formula & space group & system & theory & remark & atomic volume [Å3/atom] & measured \\
\hline
Ag7In & Pmmm & - & PET-OMAD-S (machine-learned potential) & - & 17.2 & - \\
NbW$_6$ & C2/m, #12 & - & r2SCAN & - & 16.2 & - \\
Pb4Ge3Sn & Cmm2 & +2% biaxial strain in the (100) plane & PET-OMat-S (machine-learned potential) & doubtful: it relaxed to a cell whose proportions differ from the given one's by over 8% & 35.2 & - \\
Ti2NbPt3 & Amm2 & - & PBEsol & - & 15.6 & - \\
TiCu$_2$Ga$_5$ & I4/mmm, #139 & (001) in-plane biaxial strain of -1% & PBEsol & - & 14.2 & - \\
NaIn2Cl3 & Immm & - & LAK & - & 29.9 & - \\
Au$_2$Ag$_2$Ga & Cmcm, #63 & - & SG4 & - & 17.1 & - \\
TiNbAu8Ag2 & P4/mmm & - & PBEsol & - & 16.8 & - \\
InS & I4/mmm & at 1.5 GPa & SCAN & - & 21.6 & InS (Pnnm) at ambient pressure: volume = 23.29 Å³/atom (diffraction) \\
TaNb$_6$ & I4/mmm, #139 & - & MACE-MPA-0 (machine-learned potential) & - & 18.3 & - \\
C$_{18}$H$_{10}$Cl$_2$O$_2$S$_2$ & P-1, #2 & uniaxial [100] strain of -2.4% & rVV10 & - & 10.8 & unstrained C18H10Cl2O2S2 (P-1): volume = 11.20 Å³/atom (130 K, diffraction) \\
CuO & P4$_2$/mmc, #131 & - & SevenNet-0 (machine-learned potential) & - & 11.1 & CuO (C2/c): volume = 10.11 Å³/atom (diffraction) \\